According to G0W0 with the Wannier-Mott model (from r²SCAN), β-carborundum (remark: estimated for the indirect exciton, with the direct one at 5.95 eV, and with the binding by the Wannier-Mott model) has a theoretical optical gap by G0W0 and the Bethe-Salpeter equation of 2.50 eV. Experimentally, SiC (F-43m) has a band gap of 2.36 eV (3C, approximate). At the G0W0 with the Bethe-Salpeter equation (from r²SCAN) level, 3C-aluminium nitride (remark: estimated for the indirect exciton, with the direct one at 6.10 eV) shows a theoretical optical gap by G0W0 and the Bethe-Salpeter equation of 5.13 eV. Experimentally, it has a band gap of 5.34 eV (zincblende). At the G0W0 with the Bethe-Salpeter equation (from r²SCAN) level, CaHgTi2O6 in R3, No. 146 shows a theoretical optical gap by G0W0 and the Bethe-Salpeter equation of 3.12 eV, an energy of the lowest direct exciton by G0W0 and the Bethe-Salpeter equation of 3.12 eV and a theoretical binding energy of the exciton that the optical gap counts of 0.21 eV. According to G0W0 with the Bethe-Salpeter equation (from r²SCAN), SnTa2O6 in C2/c, No. 15 has a theoretical optical gap by G0W0 and the Bethe-Salpeter equation of 3.44 eV, an energy of the lowest direct exciton by G0W0 and the Bethe-Salpeter equation of 3.47 eV and a theoretical binding energy of the exciton that the optical gap counts of 0.32 eV. At the G0W0 with the Bethe-Salpeter equation (from r²SCAN) level, KMgHF2 in Pmma shows a theoretical optical gap by G0W0 and the Bethe-Salpeter equation of 7.31 eV, an energy of the lowest direct exciton by G0W0 and the Bethe-Salpeter equation of 7.31 eV and a theoretical binding energy of the exciton that the optical gap counts of 1.17 eV. According to G0W0 with the Wannier-Mott model (from r²SCAN), Zn2GeSiN4 in P2_1, No. 4 (remark: with the binding by the Wannier-Mott model) has a theoretical optical gap by G0W0 and the Bethe-Salpeter equation of 4.35 eV and an energy of the lowest direct exciton by G0W0 and the Bethe-Salpeter equation of 4.35 eV. At the G0W0 with the Wannier-Mott model (from r²SCAN) level, MgZn2Al3Sb3Te3 in P21 (remark: with the binding by the Wannier-Mott model) shows a theoretical optical gap by G0W0 and the Bethe-Salpeter equation of 2.51 eV and an energy of the lowest direct exciton by G0W0 and the Bethe-Salpeter equation of 2.51 eV. According to G0W0 with the Bethe-Salpeter equation (from r²SCAN), lutetium sesquioxide (Lu2O3) in Ia-3, No. 206 has a theoretical optical gap by G0W0 and the Bethe-Salpeter equation of 5.53 eV, an energy of the lowest direct exciton by G0W0 and the Bethe-Salpeter equation of 5.53 eV and a theoretical binding energy of the exciton that the optical gap counts of 0.36 eV. Measurements on Lu2O3 (Ia-3) find a band gap of 5.5 eV (optical edge). At the G0W0 with the Wannier-Mott model (from r²SCAN) level, MgZnAl2Sb2Te2 in Pmn2_1, No. 31 (remark: with the binding by the Wannier-Mott model) shows a theoretical optical gap by G0W0 and the Bethe-Salpeter equation of 2.34 eV and an energy of the lowest direct exciton by G0W0 and the Bethe-Salpeter equation of 2.34 eV. At the G0W0 with the Bethe-Salpeter equation (from r²SCAN) level, CoSc3O6 in R-3, No. 148 shows a theoretical optical gap by G0W0 and the Bethe-Salpeter equation of 1.24 eV, an energy of the lowest direct exciton by G0W0 and the Bethe-Salpeter equation of 1.24 eV and a binding energy of the lowest singlet exciton on G0W0's levels of 2.16 eV. At the G0W0 with the Bethe-Salpeter equation (from r²SCAN) level, aluminium orthovanadate (AlVO4) in Cmcm, No. 63 shows a theoretical optical gap by G0W0 and the Bethe-Salpeter equation of 4.19 eV, an energy of the lowest direct exciton by G0W0 and the Bethe-Salpeter equation of 4.19 eV and a theoretical binding energy of the exciton that the optical gap counts of 1.36 eV.